First-principles data

| Crystal | Space group | System | Method | Remark | Calculated band gap [eV] | expt. |
|---|---|---|---|---|---|---|
| NiAs-type NbS | - | at 5 GPa | HSE06 | - | 0.00 | - |
| K2ZrTaN6 | Fm-3m | - | HSE06 | - | 0.00 | - |
| BaGa₂Se₄ | Cccm, no. 66 | +1.5% biaxial strain in the (010) plane | DD-r2SCANH | - | 3.21 | - |
| HfO₈Si₃ | P2/m, no. 10 | - | PBEsol | - | 1.70 | - |
| Zr4Al | I4/mmm | - | PBEsol | - | 0.00 | - |
| epsilon-Bi₂O₃ | Pccn, no. 56 | - | CAM-B3LYP | - | 6.09 | Bi2O3 (cubic): band gap 2.9 eV (300 K, approximate) |
| cubic perovskite BaNbO3 | Pm-3m | +2% biaxial strain in the (110) plane | LDA | - | 0.00 | - |
| FeNi₄Rh | Amm2, no. 38 | +2% biaxial strain in the (001) plane | PBEsol | - | 0.00 | - |
| BiLaSbY | R3m, no. 160 | +1% uniaxial strain along [11-20] | HSE06 | - | 0.00 | - |
| C₄H₆AuF₆N₂P | Pa3̄, no. 205 | -1% uniaxial strain along [110] | HISS+SOC | - | 5.99 | - |
| W2ZrS5Te | Cm | - | LDA | - | 0.24 | - |
| N₂V₂WZr | I4̄m2, no. 119 | - | r2SCAN | - | 0.00 | - |
| cubic CaMn₇O₁₂ | - | - | HLE17 | not the ground state | 0.00 | - |
| TiNbSe2Te2 | P3m1 | - | rVV10 | - | 0.00 | - |
| B-Ta2O5 | C2/c | -1.5% uniaxial strain along [100] | evGW@r2SCAN | - | 5.41 | unstrained Ta2O5 (phase not stated): band gap 3.9 eV |
| Ba4PbO5 | I4 | - | HSE06 | - | 3.37 | - |
| BaGe₂Se₄Sr | P2/m, no. 10 | - | HSE06 | - | 1.78 | - |
| O₈Ti₃Zr | P4̄2m, no. 111 | - | evGW@r2SCAN | - | 4.76 | - |
| Cr3Si-type Nb₃Pt | - | - | PBEsol | - | 0.00 | band gap 0 eV (A15, a metal, no gap) |
| Ta6C3N | R3 | - | HSE06 | - | 0.00 | - |
| Cu2CdGeTe4 | I-42m | +2.4% biaxial strain in the (001) plane, other dimensions held | B3LYP | - | 0.78 | - |
| AuKPSe₃ | C2/m, no. 12 | - | ωB97X | - | 6.53 | band gap 1.93 eV (powder, 295 K, diffuse reflectance absorption edge) |
| MgO₄Sr | C2, no. 5 | +0.5% biaxial strain in the (100) plane | HSE06 | - | 4.93 | - |
| Ga₂Se₄Te | I4/m, no. 87 | +1% uniaxial strain along [001] | CAM-B3LYP | - | 4.82 | - |